Calculated properties

## delafossite LaCuO2
r2SCAN+rVV10 results
E_f: -2.52 eV per atom

## ordered Mg0.25Cd0.75S (P-43m)
r2SCAN+rVV10, for one domain at 0 K results
magnitude of the longitudinal piezoelectric coefficient d33 along c: 0.0 pC/N

## C15 CaPd2(100)
r2SCAN meta-GGA results
γ_surf: 1.23 J/m^2

## Y3CTe (Cmcm)
r2SCAN meta-GGA results
remark: the magnetic order is undecided
total magnetic moment per atom: 0.11 μB/atom

## Cu1 O6 Sr2 Te1 (I4/m)
r2SCAN+U+rVV10 results
bulk modulus K: 140 GPa

## As1 S1 Se1 (P21/c)
r2SCAN+D4 results
total magnetic moment per atom: 0.00 μB/atom

## As1 Ru1 Te1 (P21/c), temperature: 300, mass of: Te, mass: 74.9
Boltzmann equation in r2SCAN, with Te's mass set to 74.9 results
κl,avg (300 K, BTE, r2SCAN, mass of one element modified): 27.02 W m-1 K-1
phonon thermal conductivity κph in the highest-κ direction at 300 K, from the Boltzmann equation with r2SCAN and a modified mass for one element: 29.43 W m-1 K-1
smallest principal component of the lattice thermal conductivity tensor at 300 K from the Boltzmann transport equation with r²SCAN and a modified mass for one element: 24.47 W m-1 K-1
κL,max/κL,min at 300 K (r²SCAN, BTE, mass of one element modified): 1.20
orientationally averaged lattice thermal conductivity κl at 300 K with monoisotopic elements and mass substitution on one species (Peierls–Boltzmann equation, r2SCAN): 29.77 W m-1 K-1
average frequency-normalised phonon broadening at 300 K from Boltzmann transport in r2SCAN with a modified mass for one element: 0.17 %

## Al1 Mg1 O4 Sc1 (Imma)
HSE06, of the electrons alone, at long wavelengths results
birefringence Δn: 0.067
refractive index: 1.795
measured: Al1 Mg1 O4 Sc1 (YbFe2O4 type, R-3m): refractive index 1.7573 (single crystal, at 900 nm, along c, variable angle spectroscopic ellipsometry)

## Cd1 Hf3 N1 (Cmcm)
the bands' velocities (r2SCAN, with PBEsol's spin-orbit correction) results
plasma frequency (r2SCAN, with any SOC correction): 3.47 eV

## Cd1 In1 Sb1 Te1 (R3m)
HSEsol results
remark: without LO-TO splitting
highest Γ-point phonon frequency: 187 cm-1

## Mg2Sn3O8 (P63mc)
HSE06 hybrid DFT results
total magnetic moment per atom: 0.00 μB/atom

## Sb3 Te6 Y1 (R3m)
HSE06 hybrid DFT results
computed minimum direct energy gap: 0.69 eV

## Hg5TeSe4 (I-4)
r2SCAN+rVV10 results
computed Eg: 0.00 eV

## Sn2 Tb1 Zn1 (P4/nmm)
r2SCAN meta-GGA results
G: 38 GPa
modulus of elasticity: 96 GPa

## corundum-type Mg4Ta2O9
r2SCAN meta-GGA results
electron effective mass m*: 1.42 mₑ

## As1 Cd1 Ge1 P1 (I212121)
r2SCAN meta-GGA results
theoretical density: 5.07 g/cm³
energy above the convex hull of competing phases: 6 meV atom⁻¹
energy of cohesion: 2.96 eV per atom